First-principles data

Li2Ti2NiPdIn2 [P-4m2, no. 115] by r2SCAN => bulk modulus 115 GPa
LaPa7O19 [R3m, no. 160] by r2SCAN => bulk modulus 198 GPa
NiAlSi [P42/mmc] by r2SCAN => bulk modulus 151 GPa
Na2CuTiO4 [C2/m, no. 12] by r2SCAN+U => bulk modulus 114 GPa
Na4Ca(CN2)3 [Im-3m, no. 229] by r2SCAN => bulk modulus 71 GPa
gamma-Ti3O5 [C2/c, no. 15] by r2SCAN+U => bulk modulus 191 GPa
PbSiAsO6 [P312, no. 149] by r2SCAN+rVV10 => bulk modulus 163 GPa
CuHg3GaTe5 [C2221] by r2SCAN+rVV10 => bulk modulus 47 GPa
BaPbAl4O8 [P21, no. 4] by r2SCAN => bulk modulus 83 GPa
cubic BaZrO3 [Pm-3m, no. 221] by r2SCAN => bulk modulus 163 GPa
PbSb [P63/mmc] by LDA => bulk modulus 53 GPa
Sc3Ga5 [Pnma] by r2SCAN => bulk modulus 87 GPa
PrNiSi [I41md, no. 109] by r2SCAN => bulk modulus 103 GPa
TlBiNiMnO6 [P-1, no. 2] by r2SCAN+U => bulk modulus 174 GPa
RbTe2O6 [Fd-3m] by r2SCAN => bulk modulus 118 GPa
Ag2HgGeSeS3 [Cm, no. 8] by r2SCAN => bulk modulus 53 GPa
PbBi6O12 [P-1, no. 2] by r2SCAN => bulk modulus 73 GPa
HgIn2Se4 [I-42m, no. 121] by r2SCAN => bulk modulus 32 GPa
Gd2Hf4O11 [Cm, no. 8] by r2SCAN => bulk modulus 218 GPa
ScTaBe7 [R-3m] by r2SCAN => bulk modulus 129 GPa
wurtzite MgSe [P63mc, no. 186] by r2SCAN+rVV10 => bulk modulus 51 GPa; vs measured: MgSe (Fm-3m): bulk modulus 62.8 GPa (powder, energy-dispersive X-ray diffraction under pressure)
Bi2PdGeSb2O12 [P312] by r2SCAN+rVV10 => bulk modulus 159 GPa
Fe3NiP10S2 [P-1, no. 2] by PBEsol => bulk modulus 158 GPa
W5B2C4 [P63/mmc, no. 194] by r2SCAN => bulk modulus 383 GPa